Calculated properties

M-type YTaO$_{4}$ | HSE | unit-cell parameter a 6.966 angstrom | unit cell dimension b 10.96 angstrom | cell parameter along the c axis 5.049 angstrom | ρ 7.563 g/cm^3 | mean distance to the closest neighbouring atom 1.957 angstrom | cell angle beta (conventional cell) 130.5 °; vs expt.: b = 10.931 Å (powder X-ray diffraction, on the paper's own axes); YTaO4 (phase not stated): density 7.5 g/cm³ (Nb-activated phosphor)
TlBiS2 (R-3m), at 1 GPa | r²SCAN | unit-cell parameter a 4.096 angstrom | cell parameter along the c axis 22.07 angstrom | ρ 7.416 g/cm^3 | mean distance to the closest neighbouring atom 2.920 angstrom | min. Tl–1NN distance 3.172 angstrom | longest center-to-vertex distance in the Tl coordination polyhedron 3.172 angstrom; vs expt.: TlBiS2 (rhombohedral, R-3m) at ambient pressure: a = 4.15 Å
2H-MoTe$_{2}$, at 2 GPa | r2SCAN+rVV10 | unit-cell parameter a 3.515 angstrom | cell parameter along the c axis 13.79 angstrom | ρ 7.903 g/cm^3 | mean distance to the closest neighbouring atom 2.713 angstrom | min. Te–1NN distance 2.713 angstrom | longest center-to-vertex distance in the Te coordination polyhedron 2.713 angstrom; vs expt.: MoTe2 (2H, P63/mmc) at ambient pressure: a = 3.519, c = 13.964 Å (slightly Te-deficient, MoTe2-x with x 0.01-0.1); MoTe2 (P63/mmc) at ambient pressure: density 7.7 g/cm³
HfZrTi$_{2}$Ni$_{4}$Ge$_{4}$ (Pm) | HSE | unit-cell parameter a 7.002 angstrom | unit cell dimension b 4.043 angstrom | cell parameter along the c axis 7.021 angstrom | ρ 7.891 g/cm^3 | mean distance to the closest neighbouring atom 2.424 angstrom | cell angle beta (conventional cell) 109.4 °